First-principles data

Compound & Symmetry & Theory & Cell volume per atom [Å³ per atom] & lab value \\
\hline
Sr$_3$AsN & Pnma, orthorhombic & r2SCAN & 26.4 & - \\
Sr$_2$Fe$_2$N$_3$ & C2/c, monoclinic & PBE & 17.1 & - \\
RbSrBr3 & Pnma & r²SCAN+rVV10 & 37.5 & - \\
NaAg2TiS4 & P-42m & r2SCAN & 24.6 & - \\
Ba2BC2N2(CN) & Cm & r2SCAN & 19.9 & - \\
Rb$_2$Te$_5$ & C2/m, monoclinic & r2SCAN & 40.5 & - \\
LaZnPb & P6$_3$/mmc, hexagonal & r2SCAN & 27.2 & - \\
rubidium orthoborate & P-1, triclinic & PBE & 22.0 & - \\
Ni4B3 & C2/c & PBE & 8.6 & volume 8.52 Å³/atom (diffraction) \\
ZnMnCrO4 & C2/c & r2SCAN & 10.4 & - \\
GdAuSi & P6$_3$/mmc, hexagonal & r2SCAN & 21.2 & - \\
PbVO$_3$Cl & Pnma, orthorhombic & r²SCAN+rVV10 & 15.6 & - \\
antiperovskite Cr$_3$GaN & - & PBEsol & 10.8 & - \\
RbV$_3$Sb$_5$ & P6/mmm, hexagonal & PBEsol & 26.0 & - \\
indium selenide chloride & R3m, rhombohedral & r²SCAN+rVV10 & 26.6 & - \\
MgReO4 & P2/c & r2SCAN & 10.9 & - \\